Calculated properties

[DFT (PBE)] WMoN [Imma], (110) surface, 6.0 Å film: WF = 4.3 eV
[DFT (PBE)] NiCoFe2(1 1 0) surface [Pmmm], film thickness 8.2 Å: avg. NN distance r_NN = 2.458 Å, geometric slab thickness excluding atomic radii = 6.159 Å, shortest nearest-neighbor distance = 2.442 Å
[DFT (PBEsol)] Ge3Si2C [Cm], neutral silicon vacancy (V_{Si}) (next to 2 C), supercell size: 36 atoms: maximum atomic displacement in the host lattice = 0.508 Å
[DFT (PBEsol)] IrNbSi(0 0 1) surface [Pnma], film thickness 14.5 Å: calculated VBM–CBM gap = 0.0 eV
[DFT-LDA] Ba2IrO4 [I4/mmm], P substituting for O (next to 1 Ir), 1 in 20: substitutional energy = 5.2 eV
[GW (G0W0@PBEsol)] SnGeO4 [P21/c]: calculated VBM–CBM gap = 1.3 eV
[vdW-DF2] hafnium nitride (HfN) [P63/mmc], (10-10) slab, film thickness 10.9 Å: WF = 3.4 eV; vs experiment: HfN (Fm-3m): work function = 3.7 eV
[DFT (PBEsol)] CdMn2Si(1 1 0) surface [P4/mmm], film thickness 3.9 Å: net magnetization = 1.6 μB/atom
[PET-OMat-S (machine-learned potential)] Ni2GeSi [Pmc21]: cell volume per atom = 13 A^3/atom
[DFT (PBEsol)] Heusler MnNi2Sb [Fm-3m], Al substituting for Ni, 1 in 16: mean density of states in a window of roughly ±0.4 eV centred on E_F = 0.535 states/eV per atom, spin polarisation near the Fermi level = -13.13 %, total spin moment per cell = 30.6 μ_B, maximum atom-resolved spin moment = 3.509 μ_B
[DFT (r2SCAN)] Mo2SSe3 [P3m1], antimony replacing selenium (Sb_{Se}) (site 2 of 3), 1/12 substitution (remark: doubtful: it includes the strain energy of another functional's geometry): substitutional energy = 2.0 eV
[DFT-LDA] indium (In) [I4/mmm], (0 0 1) slab, film thickness 11.3 Å: WF = 4.2 eV; vs experiment: In (I4/mmm): work function = 4.1 eV
[rVV10] FeMnP2Te6 [R3], 2D sheet, 1 monolayer: cleavage energy = 0.4 J/m^2
[DFT (PBE)] Al2PSb [P3m1], (11-20) surface, 4.1 Å film: calculated smallest valence-to-conduction band gap at the same k-point = 1.852 eV
[PBE+D3(BJ)] β-magnesium chloride, 2D sheet, 2L: cleavage energy = 0.2 J/m^2
[RPBE] lacunar spinel Nb4GaSe8, neutral gallium self-interstitial (Ga_{i}), supercell size: 26 atoms, reference: pure elements (remark: doubtful: it includes the strain energy of another functional's geometry): defect formation enthalpy ΔH_f = 2.1 eV
[PW91] Si2GeSn(11-20) surface [P3m1], hydrogen-terminated film, 6.2 Å thick: calculated VBM–CBM gap = 1.8 eV
[r2SCAN+rVV10] Al3PdNi2Y3 [P-6]: cell volume per atom = 18 A^3/atom
[PBE+D3(BJ)] In2Te3 [R-3m], sheet, 1 layer: formation energy from the elements = -0.1 eV atom⁻¹
[PBE+D3] CdZnP4 [F222]: cell volume per atom = 20 A^3/atom
[DFT (PBE)] PtZrSe2Te2 [Pm], 2D sheet, 1 monolayer (remark: doubtful): electron affinity = 4.6 eV
[HSE06+D3(BJ)] GaAgSbCl(11-20) surface [R3m], film thickness 8.7 Å: ionization potential = 5.6 eV
[RPBE] Ge2SSe(0 1 0) surface [Cm], film thickness 5.8 Å: calculated VBM–CBM gap = 0.6 eV; vs experiment: bulk Ge2SSe (alloy, Pnma): band gap = 1.28 eV (optical absorption)
[DFT (PBEsol)] HfSiS [P4/nmm], neutral Si interstitial, under -1% of biaxial strain in the (001) plane, 24-atom cell: maximum atomic displacement in the host lattice = 0.325 Å
[DFT (PBEsol)] MnP-type rhodium germanide(1 0 0) surface, film thickness 8.5 Å: surface energy = 2.3 J/m^2
[DFT (PBEsol)] NiPdFeMn(1 1 0) surface [P4mm], film thickness 3.8 Å: surface energy = 2.1 J/m^2
[DFT (PBEsol)] PbMgSSe [R3m], chlorine replacing selenium (Cl_{Se}), x_Cl = 25%: length of lattice vector a = 3.887 Å, c = 20.79 Å, ⟨d⟩ from the doped site to its 6 NNs = 2.929 Å, volume change per atom = -0.924 %
[DFT (PBEsol)] quartz (silica) [P3221]: length of lattice vector a = 4.958 Å, c = 5.452 Å; vs experiment: a = 4.913, c = 5.405 Å (quartz, 298 K)
[HSE06@PBE] SrAgSF [P4/nmm], (100) surface, 4.0 Å film: calculated smallest valence-to-conduction band gap at the same k-point = 2.275 eV
[DFT (PBEsol)] AlGaInAs3(11-20) surface [P3m1], film thickness 4.1 Å: ionization potential = 5.3 eV
[HSEsol] GaInSSe, 2D sheet (remark: doubtful): ionization potential = 6.4 eV
[DFT (PBEsol)] B2NP(11-20) surface [R3m], film thickness 7.3 Å (remark: doubtful: the gap is so narrow that the bands may be crossed or inverted): calculated smallest valence-to-conduction band gap at the same k-point = 0.772 eV